MnPt12Sn3 [P4/mmm] | phonons alone in PBEsol, with the spins held in order, at 300 K | electron mean free path due to electron-phonon scattering at 300 K 5.9 nm | ρ_ph(300 K) 45.85 μΩ·cm
Fe4CoAl2 [R-3m] | phonons alone in PBEsol, with the spins held in order, at 300 K | electron mean free path due to electron-phonon scattering at 300 K 5.4 nm | ρ_ph(300 K) 31.14 μΩ·cm
Fe3Pd8 [C2/m] | phonons alone in PBEsol, with the spins held in order, at 300 K | electron mean free path due to electron-phonon scattering at 300 K 56.0 nm | ρ_ph(300 K) 4.22 μΩ·cm
NbMn2Ni9 [P4/mmm] | phonons alone in PBEsol, with the spins held in order, at 300 K | electron mean free path due to electron-phonon scattering at 300 K 11.6 nm | ρ_ph(300 K) 19.62 μΩ·cm
Fe2Pt3Al [Cmmm] | phonons alone in PBEsol, with the spins held in order, at 300 K | electron mean free path due to electron-phonon scattering at 300 K 22.6 nm | ρ_ph(300 K) 9.89 μΩ·cm
ScIn [P4/mmm] | phonons alone in PBEsol, with the spins held in order, at 300 K | electron mean free path due to electron-phonon scattering at 300 K 9.0 nm | ρ_ph(300 K) 23.72 μΩ·cm
CoPd2 [Immm] | phonons alone in PBEsol, with the spins held in order, at 300 K | electron mean free path due to electron-phonon scattering at 300 K 73.9 nm | ρ_ph(300 K) 2.44 μΩ·cm
Cu2Sb-type MnAlGe [P4/nmm] | phonons alone in PBEsol, with the spins held in order, at 300 K | electron mean free path due to electron-phonon scattering at 300 K 10.4 nm | ρ_ph(300 K) 42.97 μΩ·cm; vs experimental value: resistivity = 148 μΩ cm (in the basal plane, 300 K, four-probe)
YFe8Al4 [I4/mmm] | phonons alone in PBEsol, with the spins held in order, at 300 K | electron mean free path due to electron-phonon scattering at 300 K 3.0 nm | ρ_ph(300 K) 66.89 μΩ·cm
FeNi7 [Fm-3m] | phonons alone in PBEsol, with the spins held in order, at 300 K | electron mean free path due to electron-phonon scattering at 300 K 66.4 nm | ρ_ph(300 K) 2.03 μΩ·cm
FeZn7 [Fm-3m] | phonons alone in PBEsol, with the spins held in order, at 300 K | electron mean free path due to electron-phonon scattering at 300 K 16.9 nm | ρ_ph(300 K) 8.02 μΩ·cm
CoPd3 [Pm-3m] | phonons alone in PBEsol, with the spins held in order, at 300 K | electron mean free path due to electron-phonon scattering at 300 K 42.5 nm | ρ_ph(300 K) 4.04 μΩ·cm